Computed values

Q: What does WC give for 3R-AgInO2 (under an applied pressure of 20 GPa)?
A: The cell volume per atom is 13.1 Å3/atom.
In experiments on AgInO2 (R-3m) at ambient pressure, the volume is 14.63 Å³/atom (diffraction).

Q: What does MS2 give for Heusler ScPd2In (Fm-3m)?
A: The computed E_g is 0.00 eV.

Q: What does PBE+D3(BJ) give for B2NP (Cm)?
A: The G_H is 111.2 GPa, the E_Hill is 279.6 GPa, the Poisson's ratio (Voigt–Reuss–Hill average) is 0.257, the aggregate compressional wave velocity V_P is 10.83 km/s, the polycrystalline transverse sound velocity is 6.200 km/s and the θ_D from the mean sound velocity is 966.5 K.

Task: estimate the DFT-PBE result for zinc-blende BN (+3% equibiaxial strain in (110)).
Answer: electron effective mass m* 0.39 m₀

Q: What does DFT-PBEsol give for BeTe (F-43m)?
A: The bulk modulus B is 60 GPa.
Measurements on BeTe (F-43m) find a bulk modulus of 66.8 GPa.

Task: estimate the DFT (r2SCAN) result for inverse perovskite K3AuO ((001) biaxial strain, ε_∥ = -1.5%, ε_⊥ = 0).
Answer: nearest-neighbor distance averaged over all atoms 2.796 Å, minimum first-shell coordination distance d_min of K 2.575 Å and distance from K to its farthest first-shell neighbor 2.614 Å

Task: estimate the DFT-PBEsol result for cristobalite-like GeSe2 (I-42d).
Answer: electron effective mass m* 0.55 m₀

Q: What does PBE+D3 give for NaInSe2 (R-3m)?
A: The computed E_g is 1.04 eV.

Q: What does HSE06@PBE give for ZnO ((0001) biaxial strain, ε_∥ = +3.6%, ε_⊥ = 0)?
A: The computed E_g is 2.41 eV.
Experiment gives unstrained ZnO (P63mc) a band gap of 3.2 eV (300 K).

Q: What does DFT (r2SCAN) give for delafossite CuGaO2 (R-3m)?
A: The E_form is -1.54 eV per atom.

Q: What does DFT-PBEsol give for ordered Sn0.5Ge0.5 (F-43m) (+3% equibiaxial strain in (001))?
A: The aggregate compressional wave velocity V_P is 3.954 km/s, the polycrystalline transverse sound velocity is 2.329 km/s and the θ_D from the mean sound velocity is 249.1 K.

Q: What does rVV10 give for Pt2Cu (P-3m1) (cell parameters taken from Al2Cu)?
A: The mean density of states in a window of roughly ±0.2 eV centred on E_F is 1.268 states/eV per atom and the mean magnitude of the group velocity on the Fermi surface is 3.655 10⁵ m/s.